Calculated properties

rigid-ion Morse (force field) predicts that ZnSnO3 (space group C2) has a volume per atom of 17 Å³ per atom. PET-OMat-S (machine-learned potential) predicts that Ta5Fe (space group P4/mmm, tetragonal) has a volume per atom of 17 Å³ per atom. PBEsol gives BaSnO3 (barium tin oxide) (space group Pnma, orthorhombic) a volume per atom of 18 Å³ per atom. Experiment gives BaSnO3 (Pm-3m) a volume of 13.87 Å³/atom (diffraction). HSE06 predicts that CsVAsPS7 (space group P1) has a volume per atom of 28 Å³ per atom. MACE-MPA-0 (machine-learned potential) predicts that spinel cadmium indate (space group Fd-3m, cubic) has a volume per atom of 14 Å³ per atom. Measurements on it find a volume of 13.75 Å³/atom (diffraction). PET-OMat-S (machine-learned potential) predicts that Co8ZnCdSi6 (space group R3, rhombohedral) has a volume per atom of 12 Å³ per atom. PET-OMat-S (machine-learned potential) predicts that MnNiP (space group P4/nmm, tetragonal) has a volume per atom of 11 Å³ per atom. PET-OMAD-S (machine-learned potential) gives CdZn4O5 (space group I4/mmm, tetragonal) a volume per atom of 10 Å³ per atom. PBEsol predicts that Ba2AgHg3Ga6 (space group P-6m2, hexagonal) has a volume per atom of 23 Å³ per atom. PBEsol predicts that wurtzite cadmium telluride has a volume per atom of 34 Å³ per atom. In the lab, CdTe (F-43m) shows a volume of 34.01 Å³/atom (diffraction). LDA predicts that BaCdS2 (space group Pnma, orthorhombic) has a volume per atom of 25 Å³ per atom. Experiment gives it a volume of 26.38 Å³/atom (diffraction). PBEsol predicts that MgHgCd6S4Se4 (space group Pm, monoclinic) has a volume per atom of 26 Å³ per atom. MACE-MPA-0 (machine-learned potential) predicts that Ba2Cu3Se2O2 (space group I4/mmm, tetragonal) has a volume per atom of 19 Å³ per atom. PBEsol gives BaCo2Ge2 (space group I4/mmm, tetragonal) a volume per atom of 19 Å³ per atom. r2SCAN+D3(BJ) predicts that VPO5 (vanadium oxyphosphate) (space group P4/nmm, tetragonal) has a volume per atom of 11 Å³ per atom. In the lab, VPO5 (Pnma) shows a volume of 11.87 Å³/atom (diffraction). MACE-MPA-0+D3(BJ) (machine-learned potential) gives Ca2MoN3 (space group P-1, triclinic) a volume per atom of 14 Å³ per atom.